Calculations on 1T-hafnium(IV) selenide [P-3m1, trigonal] with DFT-LDA yield a theoretical min. direct gap of 1.316 eV. Experiment gives it a smallest direct gap of 2.02 eV (1T, reflectivity). Calculations on BiIn2FeO6 [R3] with hybrid DFT (HSE06) (remark: not the ground state; doubtful: two programs disagree under PBEsol) yield a theoretical band-gap energy of 2.66 eV. With DFT (PBEsol), we obtain for Ca2ScTaO6 [P4/mmm, tetragonal] (remark: doubtful) a CBM effective mass of 0.42 m_0. With hybrid DFT (HSE06), we obtain for Ta3W3Mo2 [Immm] a theoretical band-gap energy of 0.00 eV. With r²SCAN+rVV10, we obtain for C14H18Br2At2N2 [P-1, triclinic] (at 4.5 GPa) (remark: doubtful) a directional harmonic mean hole mass ⟨1/m_h*⟩⁻¹ of 1.180 m_0. Calculations on ordered Mg0.5Cd0.5S [P3m1, trigonal] with DD-r²SCANH yield a theoretical min. direct gap of 3.827 eV. With DFT (r2SCAN), we obtain for Ti4Co2AgIn4 [P2/m] (+1.2% biaxial strain in the (001) plane) an E(ε) − E(0) of 2.604 meV/atom and a mean biaxial stress (tension positive) of 2.003 GPa. With WC, we obtain for MnRh2In [P4/mmm, tetragonal] a density of electronic states g(E) within roughly 0.2 eV on either side of the Fermi level of 0.708 states/eV per atom, an average electron speed at the Fermi level of 2.390 10⁵ m/s, a spin polarization near E_F of 69.06 % and a maximum local spin moment of 3.645 Bohr magnetons. Calculations on CsYbSe2 [P63/mmc, hexagonal] with PET-OMat-S (machine-learned potential) yield a cell volume per atom of 31.9 Å3/atom. As measured, CsYbSe2 (P63/mmc) has a volume of 30.84 Å³/atom (153 K, diffraction). Calculations on zirconium triselenide [P21/m, monoclinic] (-0.8% uniaxial strain along [001]) with r²SCAN+D3(BJ) yield a theoretical min. direct gap of 0.876 eV. With DFT (PBEsol), we obtain for MgBi4O8 [P-1, triclinic] a cell volume per atom of 15.1 Å3/atom. Calculations on ReW3S7Te [P3m1] with DFT (r2SCAN) yield a magnetic moment of 0.05 μ_B/atom. With DFT (PBEsol), we obtain for Hf5TaAlC3 [P3m1, trigonal] a cell volume per atom of 15.9 Å3/atom. Calculations on CoPd2Cu4 [R3m] with EAM (force field) (remark: without LO-TO splitting) yield an ω_max(Γ) of 268 cm-1. With SCAN, we obtain for TiNbZn4 [F-43m, cubic] a density of electronic states g(E) within roughly 0.2 eV on either side of the Fermi level of 1.004 states/eV per atom. With MACE-MPA-0 (machine-learned potential), we obtain for YSc2In2N5 [Immm, orthorhombic] a cell volume per atom of 12.8 Å3/atom.